{"compound": "BN", "space_group": "Fmm2, No. 42", "method": "rSCAN", "calculated minimum direct band gap [eV]": 5.090, "experiment": "BN (hexagonal (layered), P63/mmc): smallest direct gap 6.42 eV (film, 300 K, photocurrent excitation spectroscopy)"}
{"compound": "Ag4O7V2", "space_group": "P-3m1, No. 164", "method": "DFT-PBE", "remark": "without LO-TO splitting", "highest Γ-point phonon frequency [cm-1]": 867}
{"compound": "ScBP2", "space_group": "P3m1", "method": "DFT-r2SCAN", "calculated bandgap [eV]": 0.00}
{"compound": "GeO8SiSn2", "space_group": "P2/m, No. 10", "method": "rigid-ion Morse (force field)", "compression modulus [GPa]": 253}
{"compound": "Rh5Ti3", "space_group": "Pbam, No. 55", "system": "+3.38% shear, axes [100] and [001]", "method": "DFT (LDA)", "density of states within about 0.4 eV of the Fermi energy [states/eV per atom]": 0.524}
{"compound": "AlNbO4", "space_group": "Pbcn, No. 60", "system": "+2.4% isotropic strain within the (001) plane", "method": "DFT (LDA)", "hole eff. mass (directional harmonic avg.) [m_0]": 1.430}
{"compound": "Ba3O9Ti2Zr", "space_group": "P4mm, No. 99", "method": "rigid-ion Morse (force field)", "remark": "doubtful", "V/N [Å3/atom]": 13.5}
{"compound": "C2HfN6Nb7", "space_group": "Pmm2, No. 25", "system": "-1.2% isotropic strain within the (100) plane", "method": "PET-OMat-S (machine-learned potential)", "V/N [Å3/atom]": 11.0}
{"compound": "As2Ga5P2Sb", "space_group": "Cm, No. 8", "system": "-4.5% isotropic strain within the (001) plane", "method": "PBEsol+D3(BJ)", "calculated minimum direct band gap [eV]": 0.514}
{"compound": "AlGaIn6S8", "space_group": "Amm2, No. 38", "system": "+1.2% isotropic strain within the (010) plane", "method": "DFT-PBE", "V/N [Å3/atom]": 27.6}
{"compound": "Ge3Si2Sn", "space_group": "P3m1, No. 156", "method": "DFT-PBEsol", "unit-cell parameter a [Å]": 4.049, "unit cell dimension c [Å]": 9.956, "crystallographic density D_x [g/cm3]": 4.615, "average nearest-neighbor distance [Å]": 2.431, "smallest first-neighbour distance of germanium [Å]": 2.383, "maximum first-shell bond length around germanium [Å]": 2.640}
{"compound": "MgAg2SiS4", "space_group": "I-4", "system": "+1.5% biaxial strain in the (001) plane", "method": "SevenNet-0 (machine-learned potential)", "V/N [Å3/atom]": 22.4}
{"compound": "AlAuC2Mn6", "space_group": "P4/mmm, No. 123", "method": "DFT-PBE", "remark": "doubtful: it includes the strain energy of another functional's geometry", "formation energy per atom [eV atom⁻¹]": -0.12}
{"compound": "CCl2Co2", "space_group": "P-3m1, No. 164", "method": "rVV10", "formation energy per atom [eV atom⁻¹]": -0.13}
{"compound": "C8GeSi7", "space_group": "R3m, No. 160", "system": "+0.8% isotropic strain within the (0001) plane", "method": "DFT-r2SCAN", "unit-cell parameter a [Å]": 3.122, "unit cell dimension c [Å]": 60.73, "crystallographic density D_x [g/cm3]": 3.550, "average nearest-neighbor distance [Å]": 1.893, "smallest first-neighbour distance of silicon [Å]": 1.883, "maximum first-shell bond length around silicon [Å]": 1.908}
{"compound": "W2Ag", "space_group": "Fmmm", "method": "PBE+SOC", "density of states within about 0.2 eV of the Fermi energy [states/eV per atom]": 0.682, "mean carrier speed at the Fermi energy [10⁵ m/s]": 4.734}